Calculated properties

Task: estimate the DFT (PBEsol) result for nitrogen on the oxygen site (site 1 of 4) in tetragonal Ba3ZrSn2O9 (P4/mmm, #123) (1 out of 18).
Answer: a-axis lattice constant 4.169 angstrom, c-axis length 12.45 angstrom, average distance from the dopant site to its 2 nearest neighbors 2.101 angstrom and volume change per atom 0.671 %

Q: What does DFT (PBE) give for Ag substituting for Pt in Pt3TeSe5 (P31m) (1 in 9)?
A: The N(E) within ~0.4 eV of EF is 0.328 states/eV per atom.

Task: estimate the DFT (PBEsol) result for orthorhombic TiGeO4 (Pnc2, #30).
Answer: calculated density 5.257 g cm⁻³, mean NN distance 1.869 angstrom, a-axis lattice constant 4.844 angstrom, lattice parameter b 4.478 angstrom, c-axis length 5.373 angstrom and Ge–neighbour distance averaged over the 6 closest atoms 1.910 angstrom

Task: estimate the DFT (PBE) result for neutral interstitial silicon in monoclinic GeSiN2O (Cm, #8) (calculated in a cell of 30 atoms).
Answer: largest displacement of a host atom 1.889 angstrom

Q: What does DFT (PBEsol) give for orthorhombic WReO6 (Pmma, #51)?
A: The N(E) within ~0.4 eV of EF is 0.143 states/eV per atom.

Q: What does DFT (PBE) give for the hexagonal Ni2AsBi (11-20) surface (P-6m2, #187) (5.7 Å thick)?
A: The N(E) within ~0.2 eV of EF is 0.806 states/eV per atom.

Task: estimate the SevenNet-0+D3(BJ) (machine-learned potential) result for Cd3Ga2SnO8 (Cm).
Answer: bulk elastic modulus 141 GPa

Task: estimate the DFT (PBEsol) result for a film, in (110) orientation, of V (film thickness ~11 Å).
Answer: N(E) within ~0.2 eV of EF 1.553 states/eV per atom

Task: estimate the HSE06@PBE result for the rutile SnO2 (001) surface (4.8 Å thick).
Answer: ionisation energy 7.6 eV
In experiments on SnO2 (rutile, P42/mnm), the ionisation energy is 8.5 eV.

Q: What does PBE+D4 give for a (101) slab of khatyrkite (Al2Cu) (3.8 Å thick)?
A: The work function φ is 4.5 eV.

Task: estimate the DFT (PBEsol) result for a neutral gallium vacancy defect (site 2 of 3) in rhombohedral Ga3AlO6 (R3, #146) (calculated in a cell of 40 atoms).
Answer: computed widest band gap in the vicinity of the Fermi level 3.115 eV and computed highest occupied to lowest unoccupied eigenvalue gap 0.000 eV
Experimentally, Al0.5Ga1.5O3 (alloy, monoclinic beta, C2/m) has a band gap of 5.15 eV (film, XPS energy loss onset).

Task: estimate the MACE-MPA-0 (machine-learned potential) result for the orthorhombic CaSn (010) surface (Cmcm, #63) (22.9 Å thick).
Answer: surface energy per unit area 0.4 J/m2